orthorhombic KNi<sub>2</sub>F<sub>5</sub> (Imma) by PBE+U -> highest spin magnetic moment among all atomic sites 1.850 μ_B
cubic MnZnCo<sub>4</sub>S<sub>8</sub> (F-43m) by PBE -> highest spin magnetic moment among all atomic sites 3.790 μ_B
monoclinic Cd<sub>2</sub>Mn<sub>3</sub>O<sub>8</sub> (C2/m) by r2SCAN -> highest spin magnetic moment among all atomic sites 2.960 μ_B
Gd3Pt2Al2 (Pbcm) by PBE+U -> highest spin magnetic moment among all atomic sites 7.020 μ_B
rhombohedral Ni<sub>3</sub>SO<sub>6</sub> (R3), FM spin arrangement by HSE06 -> highest spin magnetic moment among all atomic sites 1.710 μ_B
V2Se3Te, sheet, on the lattice of Mo2Se3Te by PBEsol -> highest spin magnetic moment among all atomic sites 0.944 μ_B
hexagonal Zr<sub>9</sub>Cr<sub>4</sub>Ni (P6<sub>3</sub>/mmc) by PBE -> highest spin magnetic moment among all atomic sites 0.320 μ_B
orthorhombic SrCo<sub>2</sub>O<sub>3</sub> (Cmmm), AFM, alternating (001) planes by PBE (remark: doubtful) -> highest spin magnetic moment among all atomic sites 1.586 μ_B
MnTiO<sub>3</sub>-I by PBE+U -> highest spin magnetic moment among all atomic sites 4.612 μ_B; vs experiment: ordered moment 4.529 μB (for Mn, 5 K, neutron powder diffraction)
hexagonal TlCr<sub>3</sub>TaO<sub>9</sub> (P-6c2) by PBE+U -> highest spin magnetic moment among all atomic sites 2.070 μ_B
CsLaFeTaO6 (F-43m) by PBE -> highest spin magnetic moment among all atomic sites 3.988 μ_B
ordered MnSe<sub>0.5</sub>Te<sub>0.5</sub>, 2D form by HSE06 -> highest spin magnetic moment among all atomic sites 2.885 μ_B